According to HSE06+D3(BJ), trigonal Ti2SnS5Se (space group P3m1, #156) (in the unit cell of Hf2SnS5Se) has a calculated minimum direct band gap of 0.823 eV.
At the DFT (r2SCAN) level, Rb2GaAlO4 (space group I-4) shows a calculated minimum direct band gap of 4.331 eV.
According to DD-PBE0, monoclinic Li3TaO4 (space group C2/m, #12) (biaxial ε_∥ = -1%, (001) plane) has a calculated minimum direct band gap of 4.738 eV. In the lab, unstrained Li3TaO4 (alloy, Fm-3m) shows a smallest direct gap of 4.95 eV (diffuse reflectance).
According to DFT (r2SCAN), tetragonal SrLa2Te2F4 (space group I4/mmm, #139) (in the unit cell of SrLa2Se2F4) has a calculated minimum direct band gap of 0.863 eV.
According to DFT (LDA), tetragonal K2Na2OSe (space group P4mm, #99) (ε_biax = +1.6% in the (100) plane, all other strains zero) has a calculated minimum direct band gap of 1.657 eV.
At the hybrid DFT (HSE06) level, AgBiO2 (space group C2/m) shows a calculated minimum direct band gap of 3.347 eV.
At the DFT (r2SCAN) level, tetragonal In2GeTe (space group I-42d, #122) (biaxial ε_∥ = -0.8%, (001) plane) shows a calculated minimum direct band gap of 0.189 eV.
According to hybrid DFT (HSE06), cubic K2SiH6 has a calculated minimum direct band gap of 3.553 eV.
At the revTPSS level, monoclinic MgP4 (space group P21/c, #14) (at p = 5 GPa) shows a calculated minimum direct band gap of 0.547 eV.
At the DFT-PBEsol level, tetragonal ordered Cd0.4Zn0.6Te (space group I-4m2, #119) (in the unit cell of Mg2Zn3Te5) shows a calculated minimum direct band gap of 0.924 eV. Experiment gives Cd0.4Zn0.6Te (alloy, zincblende, F-43m) an optical gap of 1.7 eV (film, direct, thermally evaporated, annealed at 400 C in Ar, UV-VIS-NIR spectroscopy).
At the HISS level, hexagonal W2TiMoTe8 (space group P-6m2, #187) (+1.5% uniaxial strain parallel to [11-20]) (remark: doubtful) shows a calculated minimum direct band gap of 0.983 eV.
According to MS-PBEl, trigonal GaAl2N3 (space group P3m1, #156) (biaxial ε_∥ = -2%, (0001) plane) has a calculated minimum direct band gap of 3.251 eV. In experiments on GaAl2N3 (alloy, P63mc), the band gap is 4.87 eV (film, optical transmittance and reflectance).
At the DFT (LDA) level, cubic BaSrZnMoO6 (space group F-43m, #216) shows a calculated minimum direct band gap of 2.344 eV.
At the r²SCAN+D3(BJ)-ATM level, rhombohedral ordered Mg0.2Cd0.8Se (space group R3m, #160) shows a calculated minimum direct band gap of 1.327 eV.
At the r²SCAN0 level, rhombohedral ordered ZnS0.2Te0.8 (space group R3m, #160) shows a calculated minimum direct band gap of 2.355 eV.
According to evGW0@r²SCAN, SrO (space group P42/mnm) has a calculated minimum direct band gap of 3.925 eV. Experiment gives SrO (phase not stated) a smallest direct gap of 5.79 eV (2 K, at X).
At the HISS level, tetragonal Al3BN2P2 (space group P-4m2, #115) (biaxial ε_∥ = +2.4%, (001) plane) shows a calculated minimum direct band gap of 1.837 eV, a total energy per atom referenced to zero strain of 11.14 meV/atom and a half-trace of the in-plane stress tensor (compression negative) of 5.720 GPa.
At the AM05 level, CsVOBrCl3 (space group P1) shows a calculated minimum direct band gap of 0.946 eV.
At the hybrid DFT (HSE06) level, cubic Au3NbTe4 (space group P-43m, #215) (biaxial ε_∥ = -1%, (110) plane) shows a calculated minimum direct band gap of 1.703 eV.
According to GW (G0W0 from HSE06), Au2BrI (space group P42cm) has a calculated minimum direct band gap of 2.968 eV.
At the vdW-DF3-opt1 level, alpha-SnS (space group Pnma, #62) (remark: doubtful: it relaxed to a cell whose proportions differ from the given one's by over 8%) shows a calculated minimum direct band gap of 0.845 eV. Measurements on it find a smallest direct gap of 1.3 eV (alpha-SnS, orthorhombic Pnma, single crystal, 300 K, spectroscopic ellipsometry).
According to hybrid DFT (HSE06), tetragonal NaMgAsO4 (space group I-4, #82) has a calculated minimum direct band gap of 6.010 eV.
According to DFT (LDA), tetragonal MgTe (space group P42/mnm, #136) (at p = 1.5 GPa) has a calculated minimum direct band gap of 2.477 eV. In the lab, MgTe (F-43m) at ambient pressure shows a band gap of 3.5 eV (quoted in the Experimental column of Table 1).
According to DD-r²SCANH, MgZnGeS4 (space group I-4) has a calculated minimum direct band gap of 4.184 eV.